Calculated properties

compound, symmetry, system, theory, average volume per atom [A^3/atom], experiment
tetragonal ScAu₂Si₂ (scandium gold silicide), I4/mmm, -, r2SCAN, 17.6, -
Li2O, Pnma, -0.8% uniaxial strain along [100], r2SCAN, 7.5, unstrained Li2O (Fm-3m): volume 8.23 Å³/atom (diffraction)
Heusler MgNi2In, Fm-3m, -, r2SCAN+rVV10, 14.2, -
monoclinic Sn₅SiAs₆, Cm, -, HSE06+D3(BJ), 25.1, -
tetragonal intermetallic NiSn₂, I4/mcm, -, SG4, 18.4, -
RePt5, Cmmm, -, PET-OMat-S (machine-learned potential), 15.5, -
CuAu-ordered Ga₀.₅Al₀.₅As, -, -, PBEsol, 22.8, -
rhombohedral Hf₃Si₄C₇, R3m, -, r2SCAN+rVV10+SOC, 12.6, -